Calculations on FeCoPtNi (No. 10) (-1% biaxial strain in the (100) plane) with PET-OMat-S (machine-learned potential) yield an E_strained − E_unstrained of 3.175 meV per atom and a mean in-plane stress σ_∥ (positive = tensile) of -4.135 GPa.

Measurements on unstrained Ti2Sn (P63/mmc) find a volume of 17.81 Å³/atom (diffraction). With N12, we obtain for Ti2Sn (P63/mmc) (+2.4% biaxial strain in the (10-10) plane) a cell volume per atom of 18 Å3/atom.

With GGA-PBEsol, we obtain for HfZr5C6 (C2/m) a near-Fermi-level density of states (DOS, window half-width ≈ 0.4 eV) of 0.158 states/eV per atom.

With r2SCAN+D3(BJ), we obtain for C16H6Cl2N4 (No. 14) (at 6 GPa) an average electron effective mass of 1.54 m_0.